{"compound": "BaCaNb2O6", "space_group": "P4/mmm", "system": "+2.25% uniaxial strain along [100], other dimensions held", "method": "DFT (PBEsol)", "avg. NN distance rNN [Å]": 2.178, "shortest center-to-vertex distance in the Ca coordination polyhedron [Å]": 2.784, "longest Ca–X distance (X = first-shell neighbor) [Å]": 2.881}
{"compound": "MnP-type nickel monosilicide", "space_group": "Pnma", "method": "GFN1-xTB (tight binding)", "remark": "doubtful: it relaxed to a cell whose proportions differ from the given one's by over 8%", "average volume per atom [Å³ per atom]": 13.9, "expt.": "volume 12.10 Å³/atom (diffraction)"}